Computed values

Ni3In2S2 [R-3m], neutral In vacancy (6-fold site), 28-atom cell, from the pure elements | SevenNet-0 (machine-learned potential) | defect formation energy: 1.20 eV
gamma-SnF2 | PBEsol | average volume per atom: 17.5 Å³ per atom; vs expt.: SnF2 (P212121): volume 18.11 Å³/atom (diffraction)
β-Si3N4, carbon substituting for nitrogen (site 2 of 2), 1 in 24 | PBEsol (remark: doubtful: it includes the strain energy of another functional's geometry) | ΔE_sub: 3.75 eV
Na2LiRh3O6 [C2/m, #12], (010) face, 4.7 Å film | r2SCAN | surface energy σ: 2.08 J m-2
SrCu2Sb2 [P4/nmm], (110) surface, 6.8 Å film | WC (remark: doubtful: it includes the strain energy of another functional's geometry) | surface energy σ: 0.81 J m-2
D019 NbCo3, (0001) face, 8.3 Å film | PBE | E_vac − E_F: 4.97 eV
w-BN [P63mc], (10-10) surface, 6.6 Å film | non-SCC DFTB+LJ (tight binding) | surface energy σ: -1.95 J m-2
Sn3N4 [P31c, #159], carbon substituting for nitrogen (site 2 of 4), 1 in 16 | PBE (remark: doubtful) | net spin magnetisation per cell: 0.500 μB | maximum site-projected spin moment: 0.253 μB
Sr2NF [R-3m, #166], (11-20) face, 7.6 Å film | PBE | EA: 1.85 eV
MgLiBi [F-43m], (110) surface, 6.9 Å film | r2SCAN (remark: doubtful: the gap is so narrow that the bands may be crossed or inverted) | theoretical min. direct gap: 0.085 eV; vs expt.: bulk MgLiBi (antifluorite type, F-43m): band gap 0.4 eV
ZrSiC2 [P3m1, #156] | PET-OMAD-S (machine-learned potential) | average volume per atom: 13.2 Å³ per atom
zinc-blende ZnSe, (110) face, 8.1 Å film | PBEsol | ionisation energy: 5.70 eV; vs expt.: ionisation energy 6.82 eV ((110) face, photothreshold)
LaOH [P4/nmm, #129], nitrogen substituting for oxygen, 6.25% N | PBE+D4 | net spin magnetisation per cell: 1 μB | maximum site-projected spin moment: 0.726 μB
WC-type NbN [P-6m2], (11-20) surface, 10.4 Å film | PET-MAD-S 1.6 (machine-learned potential) | surface energy σ: 3.30 J m-2
TaSnS2Se2 [P3m1, #156] | rSCAN (remark: doubtful: it includes the strain energy of another functional's geometry) | enthalpy of formation: -0.68 eV atom⁻¹
Li4Bi2NbSbO12 [Imm2, #44] | PBE | density: 4.559 g/cm3 | mean nearest-neighbour distance: 1.943 Å | a: 6.936 Å | b-axis length: 11.81 Å | unit-cell edge length c: 7.577 Å | mean Nb–neighbor distance (5 nearest neighbors): 1.963 Å
NiCu2 [Fm-3m] | AM05 | theoretical HOMO-LUMO gap: 0.000 eV
antifluorite Na2Se | WC | theoretical bandgap: 2.01 eV
Rb2N2O3SeS2 [Pm, #6] | PBEsol (remark: doubtful) | hole conductivity effective mass (directional harmonic mean): 2.725 m_e
hcp Pd, (0001) face, 13.9 Å film | PBEsol | E_vac − E_F: 5.42 eV; vs expt.: Pd (Fm-3m): work function 5.12 eV (given as chemical potential of solid metal)
Co2Ni2Cu [R-3m, #166], (10-11) face, 4.2 Å film | EAM (force field) | surface energy σ: 2.07 J m-2
Sc2GaAl3N6 [C2/m] | PBE (remark: doubtful: it includes the strain energy of another functional's geometry) | enthalpy of formation: -1.16 eV atom⁻¹
CdHgSe2 [P3m1, #156], (11-20) face, 4.4 Å film | PBE | theoretical min. direct gap: 1.687 eV
orthorhombic GeS [Pnma], sheet, 3 layers | LDA+SOC | EA: 3.85 eV; vs expt.: GeS (Pnma): electron affinity 4.11 eV (photoemission ionisation energy minus band gap)
ZrTi3Si8 [Cm, #8], neutral titanium-site vacancy (site 1 of 2), 24-atom cell | PBE | mean density of states in a window of roughly ±0.4 eV centred on E_F: 0.309 states/eV per atom
PdNi [R-3m, #166] | TPSS | mean density of states in a window of roughly ±0.4 eV centred on E_F: 1.314 states/eV per atom | spin polarisation near the Fermi level: -63.03 % | maximum site-projected spin moment: 0.813 μB
AlGa2N3 [Imm2, #44], (100) face, 6.3 Å film | HSE06@PBE | theoretical min. direct gap: 3.256 eV; vs expt.: AlGa2N3 (alloy, P63mc): band gap 4.09 eV (film, photoluminescence peak)
Ga8Te2Se3S3 [P3m1, #156], germanium substituting for gallium (site 2 of 8), 1 in 24 | PBE+D3(BJ) (remark: doubtful) | net spin magnetisation per cell: 0.248 μB | maximum site-projected spin moment: 0.028 μB
Ga2Al3As4Sb [R3m, #160] | PBEsol | a: 4.080 Å | unit-cell edge length c: 50.06 Å | density: 4.430 g/cm3 | mean nearest-neighbour distance: 2.473 Å | separation of the closest pair of atoms: 2.453 Å
HfTiN2 [Pmmn, #59], (010) face, 8.8 Å film | PBE | mean density of states in a window of roughly ±0.2 eV centred on E_F: 0.445 states/eV per atom
zinc-blende BP, (110) face, 8.0 Å film | HSE06 | theoretical bandgap: 1.39 eV; vs expt.: bulk BP (zincblende, F-43m): band gap 2.1 eV (300 K)
PdNiGaAs [Pmn21, #31], (010) face, 11.3 Å film | r2SCAN | E_vac − E_F: 4.87 eV